LAK gives SnPbSi2Ge4 (Fmm2) (remark: doubtful: it includes the strain energy of another functional's geometry) a ΔH_mix relative to SnSiGe₂ (Pmm2) and PbSiGe₂ (Pmm2) of 1.795 meV atom⁻¹.
r²SCAN+D3(BJ) predicts that the neutral point defect Se_{S} (site 1 of 3) in Ga₈Se₅S₃ (P3m1, trigonal) (48-atom cell) has a mean outward relaxation of the nearest neighbours around the defect of 0.059 Å and a largest displacement magnitude among host-lattice atoms of 0.061 Å.
DFT-PBEsol gives the (010) surface plane of InGa₃As₄ (Cm, monoclinic) (6.2 Å film) an ionization potential of 5.24 eV.
DFT-PBEsol predicts that α-silicon nitride has a ΔEf of -1.26 eV atom⁻¹. In the lab, Si3N4 (P31c) shows a formation enthalpy of -828.7 kJ/mol (powder, 298.15 K, fluorine combustion calorimetry).
SevenNet-0 (machine-learned potential) gives the (10-10) surface plane of hcp cobalt (P6₃/mmc, hexagonal) (6.4 Å film) a surface energy σ of 2.12 J m-2. Measurements on Co (β (HCP), P63/mmc) find a mean surface energy of 2.1 J/m².
DFT-PBEsol gives a (101)-cut slab of titanium diantimonide (TiSb₂) (about 11 Å thick, with Sn for the outermost Sb) a near-Fermi-level density of states (DOS, window half-width ≈ 0.2 eV) of 0.652 states/eV per atom.
DFT-PBEsol gives MgCdS₂ (R3m, rhombohedral) a ΔEf of -1.01 eV atom⁻¹.
TPSS predicts that the neutral point defect Va_{Bi} in CuBiOTe (P4/nmm, tetragonal) (32-atom cell) has a near-Fermi-level density of states (DOS, window half-width ≈ 0.4 eV) of 0.255 states/eV per atom.